Simulation summary

In the lab, MgZn2O3 (alloy, P63mc) shows a band gap of 3.99 eV (film, optical transmission). GW (G₀W₀@r2SCAN) gives magnesium zinc oxide (MgZn<sub>2</sub>O<sub>3</sub>) [#115] a computed smallest direct gap of 3.066 eV.
r²SCAN predicts that calcium lanthanum tantalum oxide (Ca<sub>2</sub>LaTaO<sub>6</sub>) [#148] has a computed smallest direct gap of 4.543 eV.
Measurements on SrSe (Fm-3m) find a smallest direct gap of 4.47 eV (NaCl structure, 2 K, at X). r²SCAN predicts that B1 strontium selenide has a computed smallest direct gap of 3.235 eV.
mTASK predicts that LaNbSe4 [C2/c] has a computed smallest direct gap of 0.503 eV.
r2SCAN0+SOC gives BaPBiO<sub>6</sub> [#149] a computed smallest direct gap of 4.475 eV.
SCAN predicts that strontium scandium oxide (Sr<sub>2</sub>Sc<sub>2</sub>O<sub>5</sub>) [#12] has a computed smallest direct gap of 4.273 eV.
HSE06 predicts that cadmium zinc sulfide (Cd<sub>2</sub>ZnS<sub>3</sub>) [#156] has a computed smallest direct gap of 2.316 eV.
GGA-PBEsol predicts that AlB<sub>2</sub>As<sub>3</sub> [#119] (pressurized to 2.5 GPa) has a computed smallest direct gap of 0.523 eV.